First-principles data

DFT-r2SCAN run on tetragonal PtS, (112) surface plane finished: surface energy = 1.13 J/m2
a photovoltaic cell's simulation (drift-diffusion, with G0W0's gap and AMSET on r2SCAN's bands) run on RbLiHgS2 in I-4m2, light: 450, lifetime: 1, gap: G0W0, bands: semilocal finished: cell efficiency under the laser at 450 nm = 60.8 %, open-circuit voltage under the laser at 450 nm = 2.04 V, short-circuit current per watt under the laser at 450 nm = 352 mA/W, fill factor under the laser at 450 nm = 85 %
r2SCAN+rVV10 run on Si2Se in Imma, no. 74 finished: energy of formation = -0.11 eV/atom
DFT-r2SCAN run on Ca3Mo2O7 in Cmc21 finished: shear modulus = 67 GPa, Young's modulus = 177 GPa
DFT-PBEsol run on CaNi4B in P6/mmm, no. 191 finished: net moment = 0.00 μB/atom
DFT-r2SCAN run on LaMgAg in P-62m, no. 189 finished: volume = 26.3 Å³/atom
DFT-r2SCAN run on Sc4Ir3 in R-3, no. 148, (4-3-11) surface plane finished: surface energy = 1.53 J/m2
GW (G₀W₀@HSE06) run on Ge2Se3 in P21/c, no. 14, start: HSE06 finished: calculated band gap = 1.48 eV; vs measured: Ge2Se3 (amorphous): optical gap = 1.8 eV
DFT-r2SCAN run on BaMgPF in P4/nmm finished: energy of formation = -2.31 eV/atom
DFT-r2SCAN run on Ba3Ti2O7 in Fmm2, no. 42 finished: electronic permittivity by r2SCAN = 4.86
DFT-r2SCAN run on Ti5Fe3 in Immm, no. 71 finished: largest atomic moment = 1.32 μB, magnetisation = 0.00 T, size of the spin polarisation at Fermi level = 0.00 %, lead of parallel spins over the best other order = -6 meV per magnetic atom
rev-vdW-DF2 run on GeTe3 in P3m1, no. 156 finished: net moment = 0.00 μB/atom
DFT-r2SCAN run on L10 CrPt finished: largest atomic moment = 3.06 μB, magnetisation = 0.00 T, size of the spin polarisation at Fermi level = 0.00 %, lead of parallel spins over the best other order = -429 meV per magnetic atom; vs measured: CrPt (CuAuI type, P4/mmm): ordered moment = 2.24 μB (for Cr, 300 K, atomically ordered)
PBEsol+DMFT at 600 K with a fixed double counting, paramagnetic run on Mn5Ga3Ge2 in Cmcm finished: paramagnet's gap by DMFT = 0.0 eV, largest instantaneous local moment along one axis by DMFT = 3.32 μB, paramagnet's largest lasting local moment along one axis by DMFT = 3.04 μB
r2SCAN+DMFT on the frontier bands at 600 K run on GaVO3 in P63/mmc, no. 194 finished: instantaneous local moment along one axis by DMFT on the frontier bands = 2 μB
DFT-r2SCAN run on L10 FePd in P4/mmm finished: shear modulus = 73 GPa, Young's modulus = 193 GPa
r2SCAN+U run on MnRh2O4 in Fd-3m, no. 227, (311) surface plane (remark: may be polar) finished: surface energy = 1.75 J/m2
the RPA on formation and cohesion (on r2SCAN's orbitals) run on Sc2Sb in P4/nmm, no. 129 finished: cohesive energy by the RPA = 4.39 eV per atom, formation energy by the RPA = -0.85 eV per atom
DFT (HSE06) run on NiMnF6 in R-3, no. 148 finished: band gap of the HSE06 run from which G0W0 starts = 3.69 eV
DFT-HSE06 run on BiSb in R3m (remark: without spin-orbit coupling) finished: calculated band gap = 0.06 eV
r2SCAN+rVV10 run on Ga2SbP in I-42d, no. 122 finished: density = 5.08 g/cm³, energy above competing phases = 34 meV/atom, cohesive energy = 3.43 eV/atom
DFT-r2SCAN run on Th2CN in R-3m, (10-17) surface finished: surface energy = 1.17 J/m2
a photovoltaic cell's simulation (drift-diffusion, with HSE06's gap and AMSET on r2SCAN's bands) run on hexagonal CdTe finished: cell efficiency under the lamp = 14.85 %, fill factor under the lamp = 69 %, short-circuit current per watt under the lamp = 468 mA/W, open-circuit voltage under the lamp = 0.46 V
DFT-HSE06 run on Li3TaO4 in P2/c finished: volume = 9.3 Å³/atom; vs measured: Li3TaO4 (C2/c): volume = 9.43 Å³/atom (293 K, diffraction)